Calculated properties

| Formula | Space group | Case | Theory | Remark | Result | experimental value |
|---|---|---|---|---|---|---|
| rhombohedral Te2Se | R3m, no. 160 | +1.2% isotropic strain within the (0001) plane | r²SCAN+rVV10 | - | cell volume per atom 31.4 Å³ per atom | - |
| triclinic Zr3Se3S2Te | P1, no. 1 | - | rev-vdW-DF2 | doubtful: it includes the strain energy of another functional's geometry | ΔHf -1.39 eV/atom | - |
| MgPb3S2Se2 | R3m | - | HSE06 | - | me* 0.26 mₑ | - |
| tetragonal Zn5Cu4 intermetallic | I4/mmm, no. 139 | - | r²SCAN | without LO-TO splitting | top zone-centre optical mode 203 cm-1 | - |
| CuGaI4 | I-4 | at 1.5 GPa | GGA-PBEsol | without LO-TO splitting | top zone-centre optical mode 216 cm-1 | - |
| orthorhombic SnMgAsP | I212121, no. 24 | constrained to the MgGeAsP lattice | GGA-PBEsol | without LO-TO splitting | top zone-centre optical mode 412 cm-1 | - |
| HfAuMg2 | F-43m | - | SevenNet-l3i5 (machine-learned potential) | - | cell volume per atom 19.4 Å³ per atom | - |
| beta-GaS | P63/mmc, no. 194 | under uniaxial strain of +1.5% in the [0001] direction | r²SCAN+D4 | - | elastic strain energy 0.672 meV/atom; uniaxial stress σ (positive in tension) 0.554 GPa | - |
| tetragonal LiZn2GaAl intermetallic | I-4m2, no. 119 | - | r²SCAN | - | cell volume per atom 17.3 Å³ per atom | - |
| cubic Cu3PSe4 | P-43m, no. 215 | +0.5% isotropic strain within the (001) plane | HSE06 | - | cell volume per atom 20.9 Å³ per atom | unstrained Cu3PSe4 (Pmn21): volume 20.45 Å³/atom (diffraction) |
| orthorhombic barium magnesium phosphide Ba2MgP2 | Cmc21, no. 36 | - | GGA-PBEsol | doubtful | average electronic part of the relative permittivity 8.986; mean long-wavelength refractive index 2.998 | - |
| Pb4SSe2Te | P2/m | +0.8% biaxial strain in the (001) plane | mBJ | - | theoretical VBM–CBM gap 0.77 eV | - |
| tetragonal HfPd6Cd intermetallic | P4/mmm, no. 123 | constrained to the HfPd6In lattice | HSE06 | - | theoretical VBM–CBM gap 0.00 eV | - |
| trigonal scandium oxide Sc6O | P-31m, no. 162 | - | GGA-PBEsol | - | elastic modulus C33 133.9 GPa; elastic modulus C44 39.88 GPa; νH 0.254; polycrystalline longitudinal sound velocity 6.167 km/s; transverse elastic wave velocity in the polycrystal 3.542 km/s; Debye temperature from elastic wave velocities 430.4 K | - |
| monoclinic Y4AsP2Se | P2/m, no. 10 | +0.75% isotropic strain within the (001) plane | HSE06 | - | cell volume per atom 23.6 Å³ per atom | - |
| triclinic Nb2O2IBr3 | P1, no. 1 | - | HSE06 | - | theoretical Eg^dir 1.920 eV | - |
| tetragonal Y3AgGa2 intermetallic | P4/mmm, no. 123 | - | r²SCAN+D3(BJ) | - | cell volume per atom 22.7 Å³ per atom | - |
| monoclinic hafnium titanium zirconium nitride Hf2TiZrN4 | P2/m, no. 10 | - | HSE06 | - | ΔHf -1.77 eV/atom | - |
| orthorhombic WRh intermetallic | Pmma, no. 51 | (010) plane strained biaxially by +2.4%, remaining dimensions unchanged | GGA-PBEsol | - | lowest optical phonon frequency at Γ (imaginary shown as negative) 71.55 cm-1 | - |
| RhIr2Al3 | P4/mmm | on the lattice of RhNi2Al3 | vdW-DF-C09 | - | DOS within ~0.2 eV of EF 0.196 states/eV per atom | - |
| rhombohedral magnesium scandium oxide Mg3Sc2O6 | R3m, no. 160 | - | GGA-PBEsol | - | static relative permittivity 14.3 | - |
| monoclinic magnesium beryllium telluride MgBe2Te3 | Cc, no. 9 | - | GGA-PBEsol | - | me* 0.36 mₑ | - |
| rhombohedral yttrium aluminum hydride YAlH6 | R-3m, no. 166 | - | r²SCAN | - | cell volume per atom 8.6 Å³ per atom | - |
| rhombohedral platinum iridium silicide PtIr2Si4 | R-3m, no. 166 | at 3 GPa | r²SCAN | - | unit-cell edge length a 3.745 Å; c lattice constant 26.25 Å; ρ_calc 10.81 g/cm^3; average nearest-neighbor distance 2.425 Å; average nearest-neighbor distance at the 8-coordinate Ir site 2.498 Å | - |